How well do first-principles methods describe GdAlO3 perovskite?

### Formation energy
| source | value | notes |
|---|---|---|
| PBE0 | -3.424 eV/atom | calculated |
| r²SCAN | -3.579 eV/atom | calculated |
| PBE+D3 | -3.368 eV/atom | calculated |
| r2SCAN+D4 | -3.642 eV/atom | calculated |
| vdW-DF2 | -3.592 eV/atom | calculated |
| BLYP | -3.39 eV/atom | calculated |
| PBEsol | -3.378 eV/atom | calculated |
| rVV10 | -3.486 eV/atom | calculated |
| PBE | -3.248 eV/atom | calculated |
| HSE06 | -3.404 eV/atom | calculated |
| vdW-DF-cx | -3.467 eV/atom | calculated |
| r2SCAN+rVV10 | -3.657 eV/atom | calculated |
| LDA | -3.689 eV/atom | calculated |
| r2SCAN0 | -3.638 eV/atom | calculated |
| experiment | -1785 kJ/mol, or -3.7001 eV/atom | formation enthalpy, perovskite, 298 K |

### Density
| source | value | notes |
|---|---|---|
| r²SCAN | 7.44 g/cm³ | calculated |
| r2SCAN+rVV10 | 7.5 g/cm³ | calculated |
| PBE | 7.24 g/cm³ | calculated |
| PBEsol | 7.481 g/cm³ | calculated |
| HSE06 | 7.45 g/cm³ | calculated |
| experiment | 7.44 g/cm³ | perovskite |
| experiment | 7.4 g/cm³ | perovskite, theoretical full density |

### Bulk modulus
| source | value | notes |
|---|---|---|
| rev-vdW-DF2 | 192 GPa | calculated |
| HSEsol | 212 GPa | calculated |
| PBE | 183 GPa | calculated |
| vdW-DF-cx | 196 GPa | calculated |
| r2SCANh | 207 GPa | calculated |
| r²SCAN | 203 GPa | calculated |
| r2SCAN+rVV10 | 208 GPa | calculated |
| LDA | 211 GPa | calculated |
| PET-OMat, Reuss's bound at 300 K, on a structure that the potential relaxed and DFT didn't | 176 GPa | calculated |
| PBE0 | 203 GPa | calculated |
| LAK | 200 GPa | calculated |
| HSE06 | 202 GPa | calculated |
| PBEsol | 197 GPa | calculated |
| optB88-vdW | 192 GPa | calculated |
| experiment | 191 GPa | orthorhombic perovskite, single crystal, single-crystal XRD |
| experiment | 203 GPa | perovskite, adiabatic aggregate value |

### Curie-Weiss temperature
| source | value | notes |
|---|---|---|
| r²SCAN | -8.1 K | calculated |
| experiment | -4.8 K | - |

### Shear modulus
| source | value | notes |
|---|---|---|
| optB88-vdW | 114 GPa | calculated |
| rVV10 | 108 GPa | calculated |
| PBEsol | 115 GPa | calculated |
| HSE06 | 122 GPa | calculated |
| LDA | 121 GPa | calculated |
| r²SCAN | 123 GPa | calculated |
| PBE0 | 123 GPa | calculated |
| HSE06+D3 | 131 GPa | calculated |
| AM05 | 114 GPa | calculated |
| PBE | 108 GPa | calculated |
| r2SCAN0 | 132 GPa | calculated |
| optB86b-vdW | 115 GPa | calculated |
| BEEF-vdW | 109 GPa | calculated |
| vdW-DF-cx | 116 GPa | calculated |
| experiment | 120 GPa | perovskite, isotropic aggregate |

### Néel temperature
| source | value | notes |
|---|---|---|
| r²SCAN | 6.9 K | calculated |
| experiment | 3.89 K | magnetic susceptibility |

### Volume
| source | value | notes |
|---|---|---|
| r2SCAN0 | 10.2 Å³/atom | calculated |
| PBE0 | 10.35 Å³/atom | calculated |
| PBEsol | 10.31 Å³/atom | calculated |
| rev-vdW-DF2 | 10.47 Å³/atom | calculated |
| PBE | 10.65 Å³/atom | calculated |
| r2SCAN+D4 | 10.29 Å³/atom | calculated |
| HSE06+D3 | 10.05 Å³/atom | calculated |
| PBE+U | 10.68 Å³/atom | calculated |
| LDA | 10 Å³/atom | calculated |
| r²SCAN | 10.37 Å³/atom | calculated |
| r2SCAN, at 300 K with vibrations | 10.48 Å³/atom | calculated |
| BEEF-vdW | 10.74 Å³/atom | calculated |
| HSE06 | 10.35 Å³/atom | calculated |
| optB86b-vdW | 10.45 Å³/atom | calculated |
| experiment | 10.38 Å³/atom | 295 K, diffraction |

### Transverse speed of sound
| source | value | notes |
|---|---|---|
| r²SCAN | 4.06 km/s | calculated |
| experiment | 4.01 km/s | perovskite structure, polycrystal |

### Longitudinal speed of sound
| source | value | notes |
|---|---|---|
| r²SCAN | 7.02 km/s | calculated |
| experiment | 6.75 km/s | perovskite structure, polycrystal |

### Band gap
| source | value | notes |
|---|---|---|
| r²SCAN | 4.82 eV | calculated |
| PBE0 | 7.67 eV | calculated |
| PBE | 3.38 eV | calculated |
| vdW-DF-cx | 3.38 eV | calculated |
| rVV10 | 3.19 eV | calculated |
| HISS | 7.69 eV | calculated |
| BEEF-vdW | 3.08 eV | calculated |
| PBE+D3 | 3.42 eV | calculated |
| HSE06 | 6.83 eV | calculated |
| PBEsol+SOC | 3.16 eV | calculated |
| PBEsol | 3.39 eV | calculated |
| revPBE | 3.33 eV | calculated |
| LDA | 3.43 eV | calculated |
| vdW-DF2 | 2.96 eV | calculated |
| experiment | 7.08 eV | optical gap, host exciton energy |